First-principles data

According to rVV10, manganese(II) fluorosulfate (P-3, no. 147) has an average volume per atom of 14.1 Å³ per atom. At the PBE0 level, rutile hafnium dioxide shows an average volume per atom of 12.6 Å³ per atom. In experiments on HfO2 (P21/c), the volume is 11.53 Å³/atom (diffraction). According to PET-OMat-S (machine-learned potential), RhMn3 (Pm-3m, no. 221) has an average volume per atom of 12.8 Å³ per atom. At the PET-MAD-S 1.6 (machine-learned potential) level, Al2PAs (I-42d) shows an average volume per atom of 21.7 Å³ per atom. At the r2SCAN meta-GGA level, Au2AgCuIn (R3m) shows an average volume per atom of 17.4 Å³ per atom. At the SG4 level, Y3Sn2Ge2 (Cmcm) shows an average volume per atom of 23.8 Å³ per atom. According to GGA-PBEsol, Ag2MgBa3 (P4/mmm, no. 123) has an average volume per atom of 34.4 Å³ per atom. According to MACE-MPA-0 (machine-learned potential), Sc2Te3 (Fddd) has an average volume per atom of 30.8 Å³ per atom. Experimentally, it has a volume of 29.41 Å³/atom (298 K, diffraction).